Within PBEsol, a (110)-oriented slab of GaSb (about 9 Å thick, with Bi for the outermost Sb) is found to have a calculated Eg^dir of 0.738 eV. Within PBEsol, CdZn3O4 (P3m1, no. 156) (remark: doubtful: the gap is so narrow that the bands may be crossed or inverted) is found to have a calculated Eg^dir of 0.132 eV. When CdZn3O4 (alloy, P63mc) is measured, the band gap is 2.46 eV (film, near-band-edge luminescence).